Computed values

compound & symmetry & measured & method & volume per atom [Å³ per atom] \\
\hline
rhombohedral Cs$_{6}$OCl$_{4}$ & R$\bar{3}$c, rhombohedral & volume 38.18 Å³/atom (diffraction) & r2SCAN+rVV10 & 37 \\
tetragonal Cu$_{2}$LiSbS$_{4}$ & I$\bar{4}$2m, tetragonal & - & HSE & 20 \\
FeOCl·H2O & P21 & - & GGA-PBE & 16 \\
Ti2Ni-type CoHf$_{2}$ & - & - & r²SCAN & 18 \\
trigonal Cu$_{7}$K$_{5}$P$_{4}$ & P$\bar{3}$m1, trigonal & - & r²SCAN & 24 \\
tetragonal ZnPtFe$_{2}$Mn$_{2}$ & P4/nmm, tetragonal & - & r²SCAN & 14 \\
monoclinic yttrium sesquitelluride & C2/m, monoclinic & - & r2SCAN+rVV10 & 34 \\
hexagonal Hg$_{2}$NI & P6$_{3}$/mmc, hexagonal & - & r²SCAN & 29 \\